Calculated properties

tetragonal YSc₂Al₂N₅ in #139 was studied in PBEsol (remark: without LO-TO splitting), where its maximum zone-center phonon frequency (no LO-TO splitting) equals 751 cm^-1.
Within PBEsol, rhombohedral Li₂HCl in #166 (remark: without LO-TO splitting) is found to have a maximum zone-center phonon frequency (no LO-TO splitting) of 752 cm^-1.
Within rVV10, monoclinic C₆HCl₂N₃O₆ in #5 (remark: without LO-TO splitting) is found to have a maximum zone-center phonon frequency (no LO-TO splitting) of 3145 cm^-1.
triclinic C₆H₂B₂F₂Se₄ in #2 was studied in PET-MAD-S 1.6+D3(BJ) (machine-learned potential) (remark: without LO-TO splitting), where its maximum zone-center phonon frequency (no LO-TO splitting) equals 3127 cm^-1.
orthorhombic NbCu₂ in #71 was studied in PET-OMat-S (machine-learned potential) (remark: doubtful: it relaxed to a cell whose proportions differ from the given one's by over 8%; without LO-TO splitting), where its maximum zone-center phonon frequency (no LO-TO splitting) equals 227 cm^-1.
Experiment gives CO2 (alpha-CO2 (cubic), Pa-3) a highest zone-centre phonon of 2344 cm⁻¹ (film, 65 K, infrared transmission spectroscopy). CO2 in P42/mnm (at 4 GPa) was studied in HSE06+D3 (remark: without LO-TO splitting), where its maximum zone-center phonon frequency (no LO-TO splitting) equals 2442 cm^-1.
Within SevenNet-0 (machine-learned potential), Zr3Ge2SiN8 in R3m (remark: without LO-TO splitting) is found to have a maximum zone-center phonon frequency (no LO-TO splitting) of 822 cm^-1.
cubic HfAgF₆ in #225 was studied in PET-MAD-S 1.6 (machine-learned potential) (remark: without LO-TO splitting), where its maximum zone-center phonon frequency (no LO-TO splitting) equals 652 cm^-1.
Within r2SCAN, monoclinic C₆H₁₁I₃N₂O in #14 (remark: without LO-TO splitting) is found to have a maximum zone-center phonon frequency (no LO-TO splitting) of 3645 cm^-1.
Within PET-OMAD-S (machine-learned potential), hexagonal MgTl₂P₂ in #194 (remark: without LO-TO splitting) is found to have a maximum zone-center phonon frequency (no LO-TO splitting) of 224 cm^-1.
Within MACE-MPA-0 (machine-learned potential), TiFe4In in F-43m (remark: without LO-TO splitting) is found to have a maximum zone-center phonon frequency (no LO-TO splitting) of 266 cm^-1.
monoclinic C₁₄H₂₄Pb₂ in #12 was studied in rVV10 (remark: without LO-TO splitting), where its maximum zone-center phonon frequency (no LO-TO splitting) equals 3114 cm^-1.